Computed values

HSE06 run on monoclinic CuSn2GaO4 (space group No. 12) finished: unit cell dimension a = 11.91 Å, unit-cell edge length b = 3.239 Å, unit-cell parameter c = 6.142 Å, crystallographic density D_x = 6.275 g/cm³, ⟨d_NN⟩ = 1.957 Å, cell angle beta (conventional cell) = 103.9 °
r2SCAN run on Na2ThP2 (space group P-3m1), Si substituting for P, 1 in 18 finished: unit cell dimension a = 4.392 Å, unit-cell parameter c = 7.406 Å, average bond length at the dopant site (7 nearest neighbors) = 2.970 Å, ΔV/V (per-atom volumes) = 0.644 %
r2SCAN run on trigonal Mg3Y3Pt2Cu (space group No. 157) finished: unit cell dimension a = 7.456 Å, unit-cell parameter c = 3.953 Å
r2SCAN run on Y4CS2 (space group Cmmm) finished: unit cell dimension a = 7.732 Å, unit-cell edge length b = 10.85 Å, unit-cell parameter c = 3.785 Å, crystallographic density D_x = 4.514 g/cm³, ⟨d_NN⟩ = 2.569 Å, S–neighbour distance averaged over the 6 closest atoms = 2.717 Å
r2SCAN run on MgLaPd2Ga (space group I-4m2) finished: unit cell dimension a = 4.131 Å, unit-cell parameter c = 11.97 Å
r2SCAN run on tetragonal GaBP2 (space group No. 115), Si substituting for B, dopant: Si, 25% finished: unit cell dimension a = 3.571 Å, unit-cell parameter c = 5.158 Å, average bond length at the dopant site (4 nearest neighbors) = 2.244 Å, ΔV/V (per-atom volumes) = 5.072 %
r2SCAN run on tetragonal Ta2WSi2 (space group No. 127) finished: unit cell dimension a = 6.545 Å, unit-cell parameter c = 3.537 Å
r2SCAN run on cubic Pd7Au (space group No. 225), Co substituting for Pd (next to 2 Au and 10 Pd), dopant: Co, 14.3% (remark: doubtful) finished: unit cell dimension a = 7.822 Å, ΔV/V (per-atom volumes) = -1.963 %
PBEsol run on tetragonal RhPtNiAl3 (space group No. 99) finished: unit cell dimension a = 2.925 Å, unit-cell parameter c = 9.170 Å
HSE06+D3 run on orthorhombic selenious anhydride (SeO2) (space group No. 19), In substituting for Se, 1 out of 8 finished: unit cell dimension a = 4.295 Å, unit-cell edge length b = 5.433 Å, unit-cell parameter c = 7.820 Å, average bond length at the dopant site (3 nearest neighbors) = 2.122 Å, ΔV/V (per-atom volumes) = -0.376 %
PBEsol run on tetragonal Pt2Ni (space group No. 139) finished: unit cell dimension a = 2.718 Å, unit-cell parameter c = 11.02 Å, crystallographic density D_x = 18.32 g/cm³, ⟨d_NN⟩ = 2.588 Å, shortest interatomic distance = 2.588 Å
r2SCAN run on BiSb3Se4Te2, P substituting for Te (next to 1 Bi and 5 Sb) in a sheet, 1 out of 4 finished: unit cell dimension a = 4.071 Å, unit-cell edge length b = 7.228 Å, geometric thickness (center to center of the outermost atoms) = 7.322 Å, average bond length at the dopant site (6 nearest neighbors) = 3.081 Å, per-atom area change ΔA/A_0 = -1.721 %
r2SCAN run on VNi5 (space group Cmmm) finished: unit cell dimension a = 3.499 Å, unit-cell edge length b = 10.40 Å, unit-cell parameter c = 3.530 Å, crystallographic density D_x = 8.905 g/cm³, ⟨d_NN⟩ = 2.446 Å, shortest interatomic distance = 2.437 Å
r2SCAN run on monoclinic CoPt4Ni3 (space group No. 12) finished: unit cell dimension a = 8.635 Å, unit-cell edge length b = 2.701 Å, unit-cell parameter c = 9.354 Å
r2SCAN run on monoclinic BaLa5Sb6 (space group No. 12), Hf substituting for La (site 3 of 3), 1 out of 15 finished: unit cell dimension a = 8.079 Å, unit-cell edge length b = 14.01 Å, unit-cell parameter c = 8.073 Å, average bond length at the dopant site (6 nearest neighbors) = 3.036 Å, ΔV/V (per-atom volumes) = -1.949 %
r2SCAN run on Zr6AuSn2 (space group P31m) finished: unit cell dimension a = 7.933 Å, unit-cell parameter c = 3.708 Å
r2SCAN run on orthorhombic MoRh2 (space group No. 62), Pt substituting for Rh (site 1 of 2), 1 out of 16 finished: unit cell dimension a = 4.752 Å, unit-cell edge length b = 4.351 Å, unit-cell parameter c = 8.274 Å, average bond length at the dopant site (12 nearest neighbors) = 2.739 Å, ΔV/V (per-atom volumes) = 0.418 %
PBEsol run on tetragonal Pd4Ni5 (space group No. 139) finished: unit cell dimension a = 7.754 Å, unit-cell parameter c = 3.705 Å, crystallographic density D_x = 10.72 g/cm³, ⟨d_NN⟩ = 2.492 Å, Ni–neighbour distance averaged over the 12 closest atoms = 2.572 Å
HSE06 run on tetragonal Ti3Pt4Bi4 (space group No. 121) finished: unit cell dimension a = 6.330 Å, unit-cell parameter c = 12.35 Å, crystallographic density D_x = 11.81 g/cm³, ⟨d_NN⟩ = 2.663 Å, Pt–neighbour distance averaged over the 7 closest atoms = 2.702 Å
HSE06 run on monoclinic KLiCd3O4 (space group No. 8), Hg substituting for Cd (site 2 of 3), dopant: Hg, 6.67% finished: unit cell dimension a = 11.86 Å, unit-cell edge length b = 3.617 Å, unit-cell parameter c = 8.616 Å, average bond length at the dopant site (4 nearest neighbors) = 2.270 Å, ΔV/V (per-atom volumes) = 0.372 %
r2SCAN run on tetragonal Sc5SnSe4 (space group No. 87) finished: unit cell dimension a = 8.799 Å, unit-cell parameter c = 5.562 Å, crystallographic density D_x = 5.085 g/cm³, ⟨d_NN⟩ = 2.757 Å, Sn–neighbour distance averaged over the 6 closest atoms = 2.809 Å
r2SCAN run on infinite-layer SrCuO2 (space group No. 123) finished: unit cell dimension a = 3.906 Å, unit-cell parameter c = 3.446 Å [experimental value: a = 3.926, c = 3.432 Å (powder)]
r2SCAN run on Ir2NiCu2Al3 (space group Cmm2), Pt substituting for Ni, 1 in 4 finished: unit cell dimension a = 5.256 Å, unit-cell edge length b = 7.547 Å, unit-cell parameter c = 5.283 Å, average bond length at the dopant site (12 nearest neighbors) = 2.685 Å, ΔV/V (per-atom volumes) = 1.237 %
r2SCAN run on trigonal La6RhSn2 (space group No. 157) finished: unit cell dimension a = 8.526 Å, unit-cell parameter c = 4.503 Å
r2SCAN+D3(BJ) run on CdI2-type silicon(IV) sulfide, Au substituting for Si, 1 out of 9 finished: unit cell dimension a = 3.302 Å, unit-cell parameter c = 5.787 Å, average bond length at the dopant site (6 nearest neighbors) = 2.434 Å, ΔV/V (per-atom volumes) = 1.050 %
r2SCAN run on ZrSiO4 (space group I41/amd), Ta substituting for Zr, 1 in 8 finished: unit cell dimension a = 6.621 Å, unit-cell parameter c = 5.970 Å, average bond length at the dopant site (8 nearest neighbors) = 2.170 Å, ΔV/V (per-atom volumes) = -0.388 %
r2SCAN+rVV10 run on rhombohedral gallium monosulfide (GaS) (space group No. 166), Ge substituting for S, 1 out of 14 finished: unit cell dimension a = 3.639 Å, unit-cell parameter c = 22.76 Å, average bond length at the dopant site (3 nearest neighbors) = 2.359 Å, ΔV/V (per-atom volumes) = 0.640 %
r2SCAN run on tetragonal CaScPt2Al (space group No. 119) finished: unit cell dimension a = 4.188 Å, unit-cell parameter c = 11.64 Å, crystallographic density D_x = 8.171 g/cm³, ⟨d_NN⟩ = 2.747 Å, shortest interatomic distance = 2.622 Å
r2SCAN run on trigonal In4N2PAs (space group No. 156), Te substituting for P, 1 out of 4 finished: unit cell dimension a = 3.911 Å, unit-cell parameter c = 12.95 Å, average bond length at the dopant site (4 nearest neighbors) = 2.811 Å, ΔV/V (per-atom volumes) = 2.865 %
r2SCAN run on Ca2CuO3 (space group Immm), Cd substituting for Ca, 1 in 10 finished: unit cell dimension a = 3.240 Å, unit-cell edge length b = 3.784 Å, unit-cell parameter c = 12.10 Å, average bond length at the dopant site (7 nearest neighbors) = 2.453 Å, ΔV/V (per-atom volumes) = -0.289 %
r2SCAN run on rhombohedral ScRu2RhGa4 (space group No. 166), Ge substituting for Ga (next to 6 Ga, 3 Rh, 4 Ru and 1 Sc), 1 out of 16 finished: unit cell dimension a = 4.281 Å, unit-cell parameter c = 22.03 Å, average bond length at the dopant site (14 nearest neighbors) = 2.804 Å, ΔV/V (per-atom volumes) = 0.624 %
r2SCAN+D3(BJ) run on TaW3S8 (space group Imm2), As substituting for S (site 4 of 4), 1 in 16 finished: unit cell dimension a = 3.211 Å, unit-cell edge length b = 24.71 Å, unit-cell parameter c = 5.567 Å, average bond length at the dopant site (3 nearest neighbors) = 2.556 Å, ΔV/V (per-atom volumes) = 0.738 %